First-principles data

1. B1 SrTe: PBEsol modulus of rigidity (Hill average) 21.93 GPa, isotropic Young's modulus in the Voigt–Reuss–Hill (VRH) scheme 54.63 GPa, elastic stiffness coefficient c11 86.66 GPa, elastic stiffness coefficient c12 10.35 GPa, elastic stiffness coefficient c44 14.87 GPa, Hill-averaged Poisson ratio 0.246
2. ordered CdSe₀.₅S₀.₅ (Cm): PBEsol modulus of rigidity (Hill average) 15.88 GPa, isotropic Young's modulus in the Voigt–Reuss–Hill (VRH) scheme 43.55 GPa, frequency of the highest optical mode at Γ in the computed cell 275.1 cm^-1, CdSe–CdS mixing energy (P63mc endmembers as reference) 6.148 meV/atom, Hill-averaged Poisson ratio 0.371, speed of sound (longitudinal, polycrystalline) 3.839 km/s
3. 3C-GaP, -2.25% biaxial strain in the (001) plane: PBE0@PBE calculated direct gap Eg,dir 3.634 eV; vs measured: unstrained GaP (zincblende, F-43m): smallest direct gap = 2.78 eV (300 K, at zone centre)
4. marcasite-type FeSe₂, -1.2% biaxial strain in the (100) plane: PBEsol lowest zone-center optical phonon frequency (negative if imaginary) 149.1 cm^-1, κl,avg (300 K) 33.31 W/mK, directionally averaged lattice thermal conductivity at 300 K without isotope scattering 39.69 W/mK; vs measured: unstrained FeSe2 (Pnnm): thermal conductivity = 7.96 W/(m K) (polycrystal, 99.7% dense, 300 K, less the electrons' part, laser flash)
5. ordered Si₀.₅Ge₀.₅ (P6̄m2): PBEsol volume per atom 21.2 Å^3/atom
6. YCd (Pm3̄m): PBEsol density 6.661 g/cm³, average nearest-neighbor distance 3.194 Å, lattice parameter along the a axis 3.689 Å, mean Cd-site bond distance (CN = 8) 3.194 Å; vs measured: a = 3.719 Å (CsCl type, 298 K)
7. BAlN₂ (P4̄m2): PBEsol volume per atom 8.1 Å^3/atom
8. hexagonal ZnS, at 5 GPa: PET-OMAD-S (machine-learned potential) bulk modulus K 98 GPa; vs measured: ZnS (P63mc) at ambient pressure: bulk modulus = 76 GPa (single crystal)
9. Be (P63/mmc): PET-OMat-S (machine-learned potential) volume per atom 7.8 Å^3/atom; vs measured: volume = 8.11 Å³/atom (diffraction)
10. antifluorite Na2S (Fm-3m): PBEsol density 1.882 g/cm³, average nearest-neighbor distance 2.817 Å, lattice parameter along the a axis 6.506 Å, mean S-site bond distance (CN = 8) 2.817 Å; vs measured: density = 1.86 g/cm³ (printed as specific gravity), a = 6.539 Å (antifluorite)
11. ordered KI₀.₂₅Cl₀.₇₅ (Pm3̄m): PBE+D3(BJ) directionally averaged hole effective mass (harmonic mean) 1.274 m_0
12. ZrTiGe (R3m): PBEsol elastic stiffness coefficient c13 89.56 GPa, elastic stiffness coefficient c33 167.3 GPa, elastic stiffness coefficient c44 75.17 GPa, Hill-averaged Poisson ratio 0.359, speed of sound (longitudinal, polycrystalline) 4.977 km/s, transverse elastic wave velocity in the polycrystal 2.337 km/s
13. ordered GaAs₀.₂₅P₀.₇₅ (P4̄3m): PBEsol calculated band gap 1.15 eV; vs measured: GaAs0.25P0.75 (alloy, F-43m): band gap = 2.12 eV (300 K, indirect, single-crystal epitaxial film, optical measurement)
14. HfSiC₂ (R3m), +1% uniaxial strain along [0001]: optB88-vdW volume per atom 13.2 Å^3/atom
15. MgZnO2 (Cm): PBE heat of formation -2.03 eV/atom
16. hexagonal Li3P (P63/mmc): PBEsol bulk modulus K 42 GPa; vs measured: bulk modulus = 30 GPa (hexagonal Na3As-type, powder, 300 K, XRD pressure-volume data)
17. AuCu₂In (P3̄m1): LDA heat of formation 0.14 eV/atom
18. RbAg₃Br₄ (Pm3̄m): PBEsol elastic-constant Debye temperature TD 150.2 K, directionally averaged hole effective mass (harmonic mean) 0.672 m_0
19. ZrSiO₄ (I4₁/amd), at 10 GPa: PBEsol elastic stiffness coefficient c33 517.1 GPa, elastic stiffness coefficient c44 111.4 GPa, Hill-averaged Poisson ratio 0.321, speed of sound (longitudinal, polycrystalline) 9.257 km/s, transverse elastic wave velocity in the polycrystal 4.750 km/s, elastic-constant Debye temperature TD 723.8 K; vs measured: ZrSiO4 (I41/amd) at ambient pressure: Debye temperature = 718 K (single crystal, from elastic constants, mean sound speed from measured single-crystal elastic constants); ZrSiO4 (zircon, I41/amd) at ambient pressure: C33 = 489.3 GPa (single crystal, 298 K, nonmetamict), C44 = 113.5 GPa (293 K, resonant ultrasound spectroscopy), Poisson's ratio = 0.25 (298 K), longitudinal speed of sound = 8.935 km/s (single crystal, 298 K, Hill average from single-crystal elastic constants, ultrasonic pulse), transverse speed of sound = 4.828 km/s (single crystal, 298 K, Hill average from single-crystal elastic constants, ultrasonic pulse)
20. CsBiSe₂ (R3̄m): PBEsol electron band mass 0.17 m_0
21. w-BN (P6₃mc), +2% biaxial strain in the (10-10) plane, other dimensions held: PET-OMat-S (machine-learned potential) lowest zone-center optical phonon frequency (negative if imaginary) 452.8 cm^-1
22. 2H-SnS₂ (P3̄m1), +2% biaxial strain in the (0001) plane: PBE+D3 (remark: doubtful) electron band mass 0.39 m_0
23. HfZrCSi (P4/mmm): PBE N(E) within ~0.2 eV of EF 0.189 states/eV per atom, mean Fermi velocity ⟨vF⟩ 4.314 10⁵ m/s
24. Rb₂BrF (P4/mmm): PBE calculated band gap 4.19 eV
25. cubic KTaO₃: PET-OMAD-S (machine-learned potential) modulus of rigidity (Hill average) 119.7 GPa, isotropic Young's modulus in the Voigt–Reuss–Hill (VRH) scheme 297.5 GPa, frequency of the highest optical mode at Γ in the computed cell 901.8 cm^-1, Hill-averaged Poisson ratio 0.243, speed of sound (longitudinal, polycrystalline) 7.077 km/s, transverse elastic wave velocity in the polycrystal 4.126 km/s; vs measured: shear modulus = 124 GPa, Young's modulus = 316 GPa, Poisson's ratio = 0.27
26. cubic CdS (F4̄3m), +1.5% biaxial strain in the (110) plane: Stillinger-Weber (force field) volume per atom 25.4 Å^3/atom; vs measured: unstrained CdS (F-43m): volume = 24.81 Å³/atom (diffraction)
27. MgSnP (P4/nmm): r2SCAN N(E) within ~0.2 eV of EF 0.161 states/eV per atom
28. ordered AlP₀.₅Sb₀.₅ (P3m1): PBEsol (remark: without LO-TO splitting) highest-frequency Γ mode without LO–TO splitting 412 cm^-1
29. BaPbW2O8 (I-4): PET-OMAD-S (machine-learned potential) modulus of rigidity (Hill average) 22.13 GPa, isotropic Young's modulus in the Voigt–Reuss–Hill (VRH) scheme 59.63 GPa, frequency of the highest optical mode at Γ in the computed cell 901.1 cm^-1, PbWO₄–BaWO₄ mixing energy (I41/a endmembers as reference) 5.490 meV/atom, Hill-averaged Poisson ratio 0.347, speed of sound (longitudinal, polycrystalline) 3.571 km/s
30. PtSnO2 (R-3m): PET-OMat-S (machine-learned potential) (remark: without LO-TO splitting) highest-frequency Γ mode without LO–TO splitting 477 cm^-1
31. MgTe (F-43m): r2SCAN volume per atom 33.8 Å^3/atom; vs measured: MgTe (P63mc): volume = 32.42 Å³/atom (diffraction)
32. CaCN₂ (R3̄m), +0.8% biaxial strain in the (0001) plane: PBEsol directionally averaged hole effective mass (harmonic mean) 0.827 m_0, modulus of rigidity (Hill average) 19.60 GPa, isotropic Young's modulus in the Voigt–Reuss–Hill (VRH) scheme 53.89 GPa, elastic stiffness coefficient c11 99.81 GPa, elastic stiffness coefficient c12 35.55 GPa